DFT results

CaMn2O4 marokite
functional: vdW-DF-cx
cell length a: 3.156 Å
lattice constant b: 9.842 Å
lattice parameter c: 9.638 Å
experimental value: a = 3.127, b = 9.899, c = 9.627 Å (2 K, diffraction, on the paper's own axes)